Calculated properties

Task: estimate the r2SCAN+rVV10 result for SnTa2O6 (C2/c).
Answer: magnetic moment per atom 0.00 μ_B/atom

Q: What does r2SCAN give for orthorhombic Y3ZnC (Cmcm, no. 63)?
A: The hyperbolic bandwidth is 0.00 eV, the chroma is 8, the L* is 71, the redness (a*) is 5, the CIE b* is 7 and the lowest of the three principal plasma energies is 1.15 eV.

Task: estimate the r2SCAN+rVV10 result for cubic IrPtP (F-43m, no. 216).
Answer: magnetic moment per atom 0.00 μ_B/atom

Task: estimate the r2SCAN result for cubic Ir2ZnGe3 (Pn-3m, no. 224).
Answer: formation energy -0.20 eV/atom

Q: What does r2SCAN, fully quasi-harmonic give for BaSn(BO3)2 (R-3)?
A: The mean linear thermal expansion coefficient at room temperature within the full quasi-harmonic approximation (r2SCAN) is 3.2 ×10⁻⁶ K⁻¹.
Experimentally, it has a linear thermal expansion coefficient of 5.4 10⁻⁶/K (commercial low-temperature co-fired ceramic).

Q: What does r2SCAN give for orthorhombic IrPt4Al2Si (Pbam, no. 55)?
A: The formation energy is -0.79 eV/atom.

Q: What does anisotropic Eliashberg theory in PBEsol give for LaPtGa3 (I4mm)?
A: The Tc obtained by solving the anisotropic Eliashberg equations is 0.9 K.

Q: What does the Bethe-Salpeter equation (on r2SCAN's bands) give for InCl3 (P63/mmc)?
A: The first bright exciton's total oscillator strength is 0.53 per nm³, the E(S1) − E(T1) is 149.3 meV, the lowest bright exciton oscillator strength for optimally polarised light is 0.8 per nm³, the BSE binding energy of the lowest singlet exciton is 1.633 eV and the E(first bright exciton) − E(S1) is 926 meV.

Task: estimate the r2SCAN+rVV10 result for tetragonal Li2PtH4 (I4/mmm, no. 139).
Answer: formation energy -0.46 eV/atom

Task: estimate the r2SCAN+rVV10 result for Lu6MoSb2 (P-62m).
Answer: V/N 25.5 Å³/atom
As measured, it has a volume of 25.83 Å³/atom (diffraction).

Q: What does PBE, from the Fermi surface give for orthorhombic NbPdSi (Pnma, no. 62)?
A: The mean plasma energy ħω_p is 2.66 eV.

Task: estimate the r2SCAN result for orthorhombic ReZn2Ge2 (Fmmm, no. 69).
Answer: formation energy 0.10 eV/atom

Task: estimate the r2SCAN result for trigonal Th2GeON (P3m1, no. 156).
Answer: ρ 9.21 g/cc, cohesive energy (E_coh) 6.78 eV/atom and density of states at the Fermi level 0.411 per eV per atom

Task: estimate the HSE06 with spin-orbit coupling result for orthorhombic AgHg2Te2I (Imm2, no. 44).
Answer: proportion of conduction band edge spin polarization along one axis, HSE06 hybrid functional 56 %, CBM spin splitting (HSE06) 12 meV, Eg (HSE06+SOC) 0.74 eV, HSE06 share of the spin texture along one axis near the VBM 95 %, HSE06 spin splitting at the valence band maximum 4 meV and linear-in-k spin-splitting parameter of the conduction band edge from HSE06 0.69 eV Å

Q: What does PBEsol give for BaB2C6 (Fmm2)?
A: The full-QHA αV/3 at room temperature (PBEsol) is 2.8 ×10⁻⁶ K⁻¹, the PBEsol percentage of the other modes' thermal expansion cancelled at room temperature by phonons that stiffen on expansion is 32 % and the (∂P/∂T)_V (300–1000 K, PBEsol) is 1.15 MPa/K.

Q: What does r2SCAN give for cubic LiAu2Ga (Fm-3m, no. 225)?
A: The solar absorptivity of a planar surface is 21 %, the localized surface plasmon resonance quality factor −ε1/ε2 at 633 nm is 1.55, the R(633 nm) is 77 %, the daylight transmittance at a film thickness of 10 nm is 36 %, the absolute reflectance anisotropy between polarizations at 633 nm is 0 points and the principal plasma energy ratio ħω_p,mid/ħω_p,max is 1.